DFT results

Task: estimate the DFT (PBEsol) result for Ca2O4Pt (#65) (at 3 GPa).
Answer: average volume per atom 14 Å³/atom

Task: estimate the r2SCAN meta-GGA result for AgBiCu2Se4 (#121).
Answer: average volume per atom 25 Å³/atom

Task: estimate the HSE06 hybrid DFT result for calcium hydride fluoride (CaHF) (#215).
Answer: average volume per atom 14 Å³/atom

Q: What does PET-OMat-S (machine-learned potential) give for Mn4Fe2GaSn (Pmmm)?
A: The average volume per atom is 13 Å³/atom.

Task: estimate the MACE-MPA-0 (machine-learned potential) result for Al5Co2Ir2Ni (#1) (Cm order).
Answer: average volume per atom 13 Å³/atom

Measurements on unstrained V2O3 (R-3c) find a volume of 9.88 Å³/atom (diffraction).
Task: estimate the DFT-LDA result for karelianite (vanadium sesquioxide) (+1% biaxial strain in the (11-20) plane) (remark: doubtful).
Answer: average volume per atom 9 Å³/atom

Q: What does PET-OMat-S (machine-learned potential) give for As2MoTi (#26) (-2% uniaxial strain along [001])?
A: The average volume per atom is 17 Å³/atom.

Task: estimate the MACE-MPA-0 (machine-learned potential) result for Pd5Pt (#189).
Answer: average volume per atom 16 Å³/atom